Calculated properties

r2SCAN meta-GGA gives Gd2O2Se3 (#42) a mean atomic volume of 21 Å³/atom.
HSE06 hybrid DFT gives Al2SnO4 (R3) a mean atomic volume of 15 Å³/atom.
GGA-PBEsol predicts that LiRh2Ge (Fm-3m) has a mean atomic volume of 12 Å³/atom.
r2SCAN meta-GGA predicts that Li3OCl (#166) has a mean atomic volume of 13 Å³/atom.
r2SCAN meta-GGA gives W2CoB2 (#71) a mean atomic volume of 10 Å³/atom. In experiments on it, the volume is 10.26 Å³/atom (diffraction).
r2SCAN meta-GGA gives ThPd3 (#194) a mean atomic volume of 19 Å³/atom.
r2SCAN meta-GGA predicts that ZrFe2Si2 (#139) has a mean atomic volume of 14 Å³/atom.
r2SCAN meta-GGA predicts that BaNi2Ga3 (Cmcm) has a mean atomic volume of 18 Å³/atom.
r2SCAN meta-GGA predicts that Li6Al2TiO8 (#2) has a mean atomic volume of 10 Å³/atom.
optB86b-vdW predicts that GaAl3P2Se2 (#160) has a mean atomic volume of 23 Å³/atom.
r2SCAN meta-GGA predicts that NaVO2(OH)2 (#43) has a mean atomic volume of 11 Å³/atom.
optB86b-vdW predicts that InSnF3 (#161) has a mean atomic volume of 20 Å³/atom.
r2SCAN meta-GGA predicts that Y2CF2 (#164) has a mean atomic volume of 15 Å³/atom.
r2SCAN meta-GGA predicts that LaNbO4 (I41/amd) has a mean atomic volume of 17 Å³/atom. Experimentally, LaNbO4 (C2/c) has a volume of 13.95 Å³/atom (diffraction).
r2SCAN meta-GGA predicts that LaYCu4 (#191) has a mean atomic volume of 19 Å³/atom.
GGA-PBE predicts that YRu2Si2 (#139) has a mean atomic volume of 17 Å³/atom.
r2SCAN meta-GGA gives ZnAl (#129) a mean atomic volume of 15 Å³/atom.
GGA-PBEsol gives arsenopyrite-type RhSb2 a mean atomic volume of 22 Å³/atom. In the lab, RhSb2 (P21/c) shows a volume of 21.58 Å³/atom (diffraction).
r2SCAN meta-GGA predicts that W6Mo2ReGa (#129) has a mean atomic volume of 16 Å³/atom.
r2SCAN meta-GGA gives ErOsSi (#62) a mean atomic volume of 17 Å³/atom.
r2SCAN meta-GGA predicts that PdF4 (#109) has a mean atomic volume of 13 Å³/atom. When PdF4 (Fdd2) is measured, the volume is 12.57 Å³/atom (diffraction).
r2SCAN meta-GGA gives Cd3(PO4)2 (#166) a mean atomic volume of 11 Å³/atom. Experimentally, Cd3(PO4)2 (Cmce) has a volume of 12.59 Å³/atom (diffraction).
r2SCAN meta-GGA predicts that HoAuSi (P63mc) has a mean atomic volume of 20 Å³/atom.
r²SCAN+rVV10 gives LuPt2Si2 (#139) a mean atomic volume of 17 Å³/atom. Measurements on it find a volume of 16.67 Å³/atom (diffraction).